Computed values

| Compound | Symmetry | System | Functional | Remark | Result | experiment |
|---|---|---|---|---|---|---|
| SrCuSF | P4/nmm, tetragonal | - | PET-MAD-S 1.6 (machine-learned potential) | - | volume 16.8 Å³ per atom | volume = 16.94 Å³/atom (diffraction) |
| CaLaCu | Cmcm | - | WC | - | computed band gap 0.00 eV | - |
| B3 MgSe | - | under biaxial strain of -2.25% in the (110) plane, other dimensions fixed | SCAN | - | computed band gap 3.48 eV | unstrained MgSe (zincblende, F-43m): band gap = 4.0 eV |
| AuGeBi | P3m1, trigonal | - | r2SCAN | - | volume 23.6 Å³ per atom | - |
| Sc3AlN4 | I4/mmm | at 10 GPa | PBEsol | - | volume 10.1 Å³ per atom | - |
| Ca2Au2SeTeF2 | P4mm | - | vdW-DF | - | computed band gap 0.34 eV | - |
| ZrTi2Se3H3I3 | Cm, monoclinic | - | PET-OMAD-S+D3(BJ) (machine-learned potential) | - | energy of formation -1.00 eV per atom | - |
| YRh2NiB (yttrium rhodium nickel boride) | P4/mmm, tetragonal | +2% axial strain in the [100] direction | HSE06 | - | computed band gap 0.00 eV | - |
| Cu2HgPbTe4 | I-42m | - | HSE06 | - | density of states within about 0.2 eV of the Fermi level 0.070 states/eV per atom | - |
| Ba3AsCl3 | Pm-3m | on the lattice of Sr3AsCl3 | r2SCAN | - | computed smallest direct gap 0.670 eV | - |
| tetradymite-type Sb2SeTe2 | R-3m, rhombohedral | under an applied pressure of 2 GPa | PBEsol+D3(BJ)-ATM | - | volume 27.3 Å³ per atom | Sb2SeTe2 (R-3m) at ambient pressure: volume = 30.32 Å³/atom (302 K, diffraction) |
| ScC3O6H3 | R3m, rhombohedral | - | PBEsol | doubtful | hole mass (harmonic mean over directions) 1.409 m_e | - |
| Ca2CdTeO6 | Fm-3m, cubic | - | r2SCAN | - | volume 13.5 Å³ per atom | - |
| V2MoO8 | Cmm2 | - | HSE12 | - | computed band gap 2.64 eV | - |
| LaZrAs2 (lanthanum zirconium arsenide) | R-3m, rhombohedral | - | PBEsol | - | resistivity at 300 K 24.8 μΩ cm | - |
| intermetallic CuInSn | R-3m, rhombohedral | - | PET-OMat-S (machine-learned potential) | - | energy of formation -0.01 eV per atom | - |
| MgAl2O4 spinel | - | -1.5% axial strain in the [111] direction | PET-OMat-S (machine-learned potential) | - | volume 9.7 Å³ per atom | unstrained MgAl2O4 (Fd-3m): volume = 9.87 Å³/atom (diffraction) |
| Mg2CdHg4S7 (magnesium cadmium mercury sulfide) | R3m, rhombohedral | +1.5% biaxial strain parallel to (0001) | PBEsol | - | lowest optical phonon at the zone centre (negative if imaginary) 17.31 cm⁻¹ | - |
| BaCaGa4O8 | Imm2 | at 10 GPa | PBEsol | without LO-TO splitting | top optical phonon 795 cm⁻¹ | - |
| Y2H2SOSe2 | Pm, monoclinic | - | r2SCAN | doubtful: the cell and its end members may not have kept one structure | energy of mixing from YHOSe and YHSSe in the P21/m structure 96.13 meV/atom | - |
| BiMoN3 (bismuth molybdenum nitride) | Cmcm, orthorhombic | -2% biaxial strain parallel to (001) | PET-OMat-S (machine-learned potential) | - | lowest optical phonon at the zone centre (negative if imaginary) 59.46 cm⁻¹ | - |
| intermetallic Ti3WAl2 | P4/mmm, tetragonal | - | PET-MAD-S 1.6 (machine-learned potential) | - | lowest optical phonon at the zone centre (negative if imaginary) 136.3 cm⁻¹ | - |
| KMg4Sb3 (potassium magnesium antimonide) | R-3m, rhombohedral | +1% biaxial strain parallel to (0001) | HSE06 | - | lattice constant a 4.775 Å; lattice constant c 37.70 Å; density 3.357 g/cm³; mean distance to the nearest neighbour 2.908 Å; shortest distance from Mg to its first shell of neighbours 2.740 Å; longest distance from Mg to its first shell of neighbours 2.993 Å | - |
| intermetallic CaRhSn | P4/nmm, tetragonal | - | MACE-MPA-0 (machine-learned potential) | - | volume 23.9 Å³ per atom | - |